| Formula | Symmetry | Theory | Volume [Å³ per atom] | expt. |
|---|---|---|---|---|
| hexagonal Mn₅Si₃ | - | DFT-r2SCAN | 12.7 | volume = 12.44 Å³/atom (diffraction) |
| F₆InV | R3̄ | DFT-r2SCAN | 13.5 | - |
| orthorhombic gallium(III) selenide | Imm2 | r2SCAN+rVV10 | 24.6 | Ga2Se3 (Cc): volume = 24.56 Å³/atom (diffraction) |
| CoInLaO₅ | P2₁/c | r2SCAN+U | 13.8 | - |